DFT results

Ni3Pd3Fe2 (space group Pmmm) by HISS => near-Fermi-level density of states (DOS, window half-width ≈ 0.2 eV) 0.265 states/eV per atom, degree of spin polarisation around E_F -20.34 %, maximum local spin moment 3.533 μ_B
La3Pd4Zn4 (space group Immm) by OFR2 => formation enthalpy -0.70 eV per atom
GdZrSb (space group I4/mmm) by PBEsol => lattice parameter a 4.236 Å, length of lattice vector c 16.63 Å, mass density 8.238 g/cc, mean nearest-neighbor separation 3.041 Å, d_min(Sb–first shell) 3.029 Å, longest Sb bond length in the first coordination shell 3.194 Å [lab value: a = 4.261 Å (powder X-ray diffraction)]
ZrBaN2 (space group P4/nmm), +1.5% uniaxial strain parallel to [001] by HSE06 => calculated lowest direct bandgap 2.154 eV, harmonic mean of the directional hole effective masses 0.531 m_e, strain energy E_s 1.141 meV atom⁻¹, uniaxial stress (+ tensile, − compressive) 1.387 GPa [lab value: unstrained ZrBaN2 (P4/nmm): smallest direct gap = 1.99 eV (298 K, diffuse reflectance)]
Ni3BaSi (space group P4/nmm), cell parameters taken from BaAu3Si by r2SCAN => single-crystal elastic constant C44 24.14 GPa, maximum local spin moment 0.802 μ_B
FeMo4Hf5 (space group P4/mmm) by r2SCAN => volume 17.5 Å3/atom
BiMn2Na3O6 (space group C2), (001) biaxial strain, ε = +1.5% by PBEsol => volume 12.5 Å3/atom
FeScNa2O4 (space group P2/m) by MACE-MPA-0 (machine-learned potential) (remark: without LO-TO splitting) => highest optical phonon frequency at Γ 534 cm⁻¹